Computed values

triclinic In5Mg3Ru2 in P1 by r²SCAN → atomic volume 20.9 Å³ per atom
hexagonal CsH4LiMg in P-6 by r²SCAN → atomic volume 17.4 Å³ per atom
tetragonal AsCuMg in P4/nmm by r²SCAN → atomic volume 16.4 Å³ per atom [experimental value: volume 16.31 Å³/atom (diffraction)]
triclinic Ag2O5SiZn2 in P1 by r²SCAN → atomic volume 12.7 Å³ per atom
monoclinic O6RaSnW in Pc, treated as non-magnetic by r²SCAN → atomic volume 16.3 Å³ per atom
hexagonal CGa5 in P-6m2 by r²SCAN → atomic volume 17.5 Å³ per atom
orthorhombic BaO3Po in Imma by r²SCAN → atomic volume 17.0 Å³ per atom
NiIn2SnO6 in P21/c by r²SCAN+U → atomic volume 11.4 Å³ per atom